{"compound": "InScO3", "space_group": "Pm-3m", "method": "PBE", "density of states within about 0.2 eV of the Fermi level [states/eV per atom]": 0.547, "shear modulus (Hill average) [GPa]": 38.26, "Young's modulus (Hill average) [GPa]": 104.1, "elastic constant C11 [GPa]": 229.7, "elastic constant C12 [GPa]": 71.20, "elastic constant C44 [GPa]": 22.39}
{"compound": "double perovskite Ba2CuWO6", "method": "PBE", "remark": "doubtful: the run may have ended in a false, metastable or unconverged electronic or spin state", "density of states within about 0.2 eV of the Fermi level [states/eV per atom]": 0.257, "largest spin moment on one atom [μB]": 0.000}
{"compound": "β-lithium aluminide", "method": "LDA", "density of states within about 0.2 eV of the Fermi level [states/eV per atom]": 0.193, "mean Fermi velocity [10⁵ m/s]": 5.340}
{"compound": "Na6CSe", "space_group": "P-6m2", "method": "AM05", "density of states within about 0.2 eV of the Fermi level [states/eV per atom]": 0.221}
{"compound": "Nb2AlC MAX phase", "space_group": "P63/mmc", "system": "+1% biaxial strain in the (11-20) plane", "method": "PBEsol", "density of states within about 0.2 eV of the Fermi level [states/eV per atom]": 0.405, "energy relative to the unstrained cell [meV/atom]": 3.122, "mean in-plane stress, positive in tension [GPa]": 3.551}
{"compound": "TaWS2Se2", "space_group": "P3m1", "method": "LDA (VWN)", "density of states within about 0.2 eV of the Fermi level [states/eV per atom]": 0.440}
{"compound": "MnFe2", "space_group": "P-3m1", "method": "LDA", "density of states within about 0.2 eV of the Fermi level [states/eV per atom]": 1.454, "mean Fermi velocity [10⁵ m/s]": 2.525, "spin polarisation near the Fermi level [%]": 43.05, "largest spin moment on one atom [μB]": 1.963}
{"compound": "Ti3TaSi4", "space_group": "Pmmm", "system": "uniaxially strained by -2.4% along [001]", "method": "optB88-vdW", "density of states within about 0.2 eV of the Fermi level [states/eV per atom]": 0.578}
{"compound": "face-centered cubic platinum", "method": "PBEsol", "density of states within about 0.2 eV of the Fermi level [states/eV per atom]": 1.780, "mean Fermi velocity [10⁵ m/s]": 4.322, "shear modulus (Hill average) [GPa]": 64.80, "Young's modulus (Hill average) [GPa]": 180.7, "elastic constant C11 [GPa]": 351.8, "elastic constant C12 [GPa]": 251.7, "measured": "shear modulus = 63.7 GPa (single crystal, 300 K, inelastic X-ray scattering), Young's modulus = 168 GPa (fcc), C11 = 346.7 GPa (cubic, single crystal), C12 = 250.7 GPa (fcc, 298 K)"}
{"compound": "RuFe2Ni", "space_group": "P4/mmm", "system": "uniaxially strained by +2% along [001]", "method": "r2SCAN", "density of states within about 0.2 eV of the Fermi level [states/eV per atom]": 1.099, "mean Fermi velocity [10⁵ m/s]": 2.312, "spin polarisation near the Fermi level [%]": -31.54, "largest spin moment on one atom [μB]": 3.082}
{"compound": "MgBNi3", "space_group": "Pm-3m", "system": "in the MgCNi3 lattice", "method": "revPBE", "density of states within about 0.2 eV of the Fermi level [states/eV per atom]": 0.751, "largest spin moment on one atom [μB]": 0.000}
{"compound": "LiSbS2", "space_group": "Pmmm", "system": "at 2 GPa", "method": "PBEsol", "density of states within about 0.2 eV of the Fermi level [states/eV per atom]": 0.360, "mean Fermi velocity [10⁵ m/s]": 5.309}
{"compound": "LuFeTe3", "space_group": "Pm-3m", "method": "LDA", "density of states within about 0.2 eV of the Fermi level [states/eV per atom]": 1.355, "spin polarisation near the Fermi level [%]": -42.57, "largest spin moment on one atom [μB]": 1.414}
{"compound": "ZrNbMo2N4", "space_group": "P2/m", "system": "(001) biaxial strain, ε∥ = +1.5%, ε⊥ = 0", "method": "rev-vdW-DF2", "density of states within about 0.2 eV of the Fermi level [states/eV per atom]": 0.338}
{"compound": "SnTiN2", "space_group": "R-3m", "system": "at 15 GPa", "method": "PBE", "density of states within about 0.2 eV of the Fermi level [states/eV per atom]": 0.172, "mean Fermi velocity [10⁵ m/s]": 2.724}
{"compound": "MnCo", "space_group": "Pm-3m", "system": "+3% biaxial strain in the (111) plane", "method": "PBEsol", "density of states within about 0.2 eV of the Fermi level [states/eV per atom]": 0.919, "mean Fermi velocity [10⁵ m/s]": 2.934, "spin polarisation near the Fermi level [%]": 81.85, "largest spin moment on one atom [μB]": 2.802, "energy relative to the unstrained cell [meV/atom]": 26.62, "mean in-plane stress, positive in tension [GPa]": 12.45}
{"compound": "PtLiSi", "space_group": "F-43m", "system": "+2% biaxial strain in the (001) plane", "method": "PBEsol", "density of states within about 0.2 eV of the Fermi level [states/eV per atom]": 0.439, "mean Fermi velocity [10⁵ m/s]": 8.232, "energy relative to the unstrained cell [meV/atom]": 3.728, "mean in-plane stress, positive in tension [GPa]": 2.210}
{"compound": "La2NiSiS6", "space_group": "P4/mmm", "method": "PBE", "density of states within about 0.2 eV of the Fermi level [states/eV per atom]": 0.325}
{"compound": "tantalum monophosphide", "space_group": "P-6m2", "system": "in the MoP lattice", "method": "PBEsol", "density of states within about 0.2 eV of the Fermi level [states/eV per atom]": 0.151, "mean Fermi velocity [10⁵ m/s]": 4.744, "Drude plasma energy (mean over directions) [eV]": 2.522, "Drude plasma energy (in the basal plane) [eV]": 2.284, "Drude plasma energy (along c) [eV]": 2.941, "resistivity times mean free path, ρλ (mean over directions) [10⁻¹⁶ Ω m²]": 39.23}
{"compound": "Sr2MgReO6", "space_group": "Fm-3m", "method": "r2SCAN", "density of states within about 0.2 eV of the Fermi level [states/eV per atom]": 0.334, "spin polarisation near the Fermi level [%]": 99.61, "largest spin moment on one atom [μB]": 0.475}
{"compound": "AlTaSi2", "space_group": "R3m", "system": "pressurized to 8 GPa", "method": "PBEsol", "density of states within about 0.2 eV of the Fermi level [states/eV per atom]": 0.494, "mean Fermi velocity [10⁵ m/s]": 3.633}
{"compound": "PdNi3Si4", "space_group": "Pm", "method": "TPSS", "density of states within about 0.2 eV of the Fermi level [states/eV per atom]": 0.305}
{"compound": "zirconium sulfocarbide MAX phase", "method": "PBEsol", "density of states within about 0.2 eV of the Fermi level [states/eV per atom]": 0.205}
{"compound": "Ag3Cu3Sn2", "space_group": "Pm", "system": "uniaxially strained by +1% along [001]", "method": "PBE", "density of states within about 0.2 eV of the Fermi level [states/eV per atom]": 0.285, "uniaxial stress, positive in tension [GPa]": 0.631}
{"compound": "MoAsBr", "space_group": "P-6m2", "method": "PBEsol", "density of states within about 0.2 eV of the Fermi level [states/eV per atom]": 0.944}
{"compound": "TaWCo6", "space_group": "P-6m2", "system": "uniaxially strained by +2.4% along [11-20]", "method": "r2SCAN", "density of states within about 0.2 eV of the Fermi level [states/eV per atom]": 0.913}
{"compound": "Y2CoAg", "space_group": "P4/mmm", "system": "on the lattice of Ca2CoAg", "method": "PBEsol", "density of states within about 0.2 eV of the Fermi level [states/eV per atom]": 0.789, "mean Fermi velocity [10⁵ m/s]": 4.226, "spin polarisation near the Fermi level [%]": -0.54, "largest spin moment on one atom [μB]": 0.844}
{"compound": "NiAs-type PtSn", "space_group": "P6_3/mmc", "method": "LDA", "density of states within about 0.2 eV of the Fermi level [states/eV per atom]": 0.357, "mean Fermi velocity [10⁵ m/s]": 9.814}
{"compound": "Ti2Sn2MoSe10", "system": "two-dimensional structure", "method": "revPBE", "density of states within about 0.2 eV of the Fermi level [states/eV per atom]": 0.483}
{"compound": "WTiSi2", "space_group": "Pmc21", "method": "WC+SOC", "density of states within about 0.2 eV of the Fermi level [states/eV per atom]": 0.716}
{"compound": "δ-TiH2", "space_group": "Fm-3m", "system": "+1.2% uniaxial strain along [111]", "method": "r2SCAN", "density of states within about 0.2 eV of the Fermi level [states/eV per atom]": 0.519, "mean Fermi velocity [10⁵ m/s]": 1.921, "energy relative to the unstrained cell [meV/atom]": -0.622, "uniaxial stress, positive in tension [GPa]": -1.346}
{"compound": "MgCu6Zn", "space_group": "P4/mmm", "system": "-0.8% isotropic strain within the (110) plane", "method": "r2SCAN+D4", "density of states within about 0.2 eV of the Fermi level [states/eV per atom]": 0.280}